Simulation summary

NaLa2FeO6 [R-3] was studied in MACE-MPA-0 (machine-learned potential) (remark: without LO-TO splitting), where its top optical phonon equals 481 cm⁻¹. Within DFT-r2SCAN, KScTeSe [P1] is found to have a mean electronic relative permittivity of 6.414 and a long-wavelength refractive index (mean over directions) of 2.533. BaPtBiO6 [P312] was studied in TM, where its calculated band gap equals 0.0 eV. Within DFT-PBEsol, MnAlSi [I4mm] is found to have a lattice constant a of 3.000 Å, a lattice constant c of 7.932 Å, a density of 5.118 g/cm³ and a mean distance to the nearest neighbour of 2.431 Å. CdCu2O3 [Pmmn] was studied in MACE-MPA-0 (machine-learned potential), where its volume equals 13 Å³ per atom. AgCa2GaTe4 [I-42m] was studied in DFT-r2SCAN, where its density equals 4.275 g/cm³, its mean distance to the nearest neighbour equals 2.773 Å, its lattice constant a equals 6.640 Å, its lattice constant c equals 13.54 Å and its mean distance from the Ca site to its 4 nearest neighbours equals 3.042 Å. Ru2Ni [P-3m1] was studied in DFT-PBEsol, where its resistivity at 300 K equals 14 μΩ cm. Ba3CaTe4 [Cmmm] (biaxially strained by +1% in the (001) plane) was studied in optB88-vdW, where its energy relative to the unstrained cell equals 1.632 meV/atom and its mean in-plane stress, positive in tension equals 0.630 GPa. CrNi4 [I4/m] (cell parameters taken from WNi4) was studied in DFT-r2SCAN (remark: without LO-TO splitting), where its top optical phonon equals 244 cm⁻¹. Within TPSS, Ti2AgAl3 [R-3m] (remark: doubtful: it includes the strain energy of another functional's geometry) is found to have an energy of formation of -0.3 eV per atom. Ga4Al2BSb7 [R3m] was studied in DFT (LDA) (remark: doubtful: it includes the strain energy of another functional's geometry), where its energy of formation equals 0.0 eV per atom. Within DFT-r2SCAN, Mg2Zn2Se3S [Pc] is found to have a volume of 24 Å³ per atom. Ba2Sr2Ti2Te7Se [P1] (under an applied pressure of 2 GPa) was studied in DFT-r2SCAN (remark: without LO-TO splitting), where its top optical phonon equals 347 cm⁻¹. Within MACE-MPA-0 (machine-learned potential), WMoO6 [R3m] is found to have a lowest optical phonon at the zone centre (negative if imaginary) of 19.30 cm⁻¹. CaGa2O4 [Cmcm] was studied in DFT-HSE06, where its calculated smallest direct gap equals 4.358 eV. AgCN [P6mm] was studied in optB88-vdW, where its hole mass (harmonic mean over directions) equals 1.418 m_e, its elastic constant C11 equals 27.01 GPa, its elastic constant C12 equals 8.06 GPa, its elastic constant C13 equals 5.90 GPa and its elastic constant C33 equals 501.8 GPa. Zr3SSe5 [P3m1] (at 2 GPa) was studied in HSE06+D3(BJ), where its calculated band gap equals 0.4 eV. Within optPBE-vdW, Ir2Co4AlGa5 [I4/mmm] is found to have a density of states within about 0.4 eV of the Fermi level of 0.470 states/eV per atom, a spin polarisation near the Fermi level of 11.11 % and a largest spin moment on one atom of 0.326 μB. Within TM, Zr4CO3 [Pm-3m] (remark: doubtful: the cell and its end members may not have kept one structure) is found to have an energy of mixing from ZrC and ZrO in the Fm-3m structure of -93.76 meV/atom. Within DFT-PBEsol, Ge5SiN8 [F-43m] (remark: without LO-TO splitting) is found to have a top optical phonon of 855 cm⁻¹. Within DFT-HSE06, CsAgCdO2 [C2/m] is found to have a calculated band gap of 1.2 eV. AgAl2AsTe2 [I-4m2] was studied in DFT-PBEsol (remark: doubtful), where its hole mass (harmonic mean over directions) equals 0.222 m_e. Within DFT-HSE06, AgNi2Ga [P4/mmm] (remark: doubtful) is found to have a mean Fermi velocity of 5.298 10⁵ m/s. CoNiCu8 [P2/m] was studied in SevenNet-l3i5 (machine-learned potential) (remark: without LO-TO splitting), where its top optical phonon equals 285 cm⁻¹. Within HISS, B20 RuSi (uniaxial strain ε = +3% along [001]) is found to have a calculated band gap of 0.8 eV. In the lab, unstrained RuSi (P213) shows a band gap of 0.31 eV (activated resistivity). SrYZn2Si2 [P-3m1] was studied in MS2, where its density of states within about 0.2 eV of the Fermi level equals 0.429 states/eV per atom. Within DFT-r2SCAN, Cd4HgTe5 [R3m] (under an applied pressure of 8 GPa) is found to have a volume of 31 Å³ per atom. RhIn2 [Fm-3m] was studied in SCAN, where its volume equals 21 Å³ per atom. Within HISS, Hf3Pb [Pm-3m] is found to have a calculated band gap of 0.0 eV. LiIr [P-6m2] was studied in DFT-HSE06 (remark: doubtful), where its mean Fermi velocity equals 6.719 10⁵ m/s. ZnAl2SiN4 [Pm] was studied in DFT-r2SCAN, where its energy of formation equals -1.2 eV per atom. AlNb4 [I4/m] was studied in PET-MAD-S 1.6 (machine-learned potential) (remark: without LO-TO splitting), where its top optical phonon equals 271 cm⁻¹.